Simulation summary

Bi$_{2}$CuBa [P4/nmm, tetragonal]
functional: r²SCAN+rVV10
electrons per atom (filled shells, Ba 5p): 6.0
band centre from the Fermi level (filled shells, Ba 5p): -13.45 eV
electrons per atom (filled shells, Cu 3d): 9.8
band centre from the Fermi level (filled shells, Cu 3d): -2.88 eV
electrons per atom (filled shells, Bi 6s): 1.8
band centre from the Fermi level (filled shells, Bi 6s): -10.59 eV

La6MgCo2 [Immm]
functional: r2SCAN meta-GGA
states at the Fermi level: 1.14 per eV per atom

CuNa$_{2}$Cs$_{3}$As$_{2}$ [P6$_{3}$/mmc, hexagonal]
functional: r²SCAN+rVV10
electron mass (in the ab plane): 0.25 m_e
electron mass (along c): 0.31 m_e

Lu$_{2}$S$_{3}$ [Pnma, orthorhombic]
functional: HSE06 hybrid DFT
theoretical band gap: 1.48 eV
lab value: Lu2S3 (R-3c): band gap = 3.44 eV (295 K, optical absorption edge)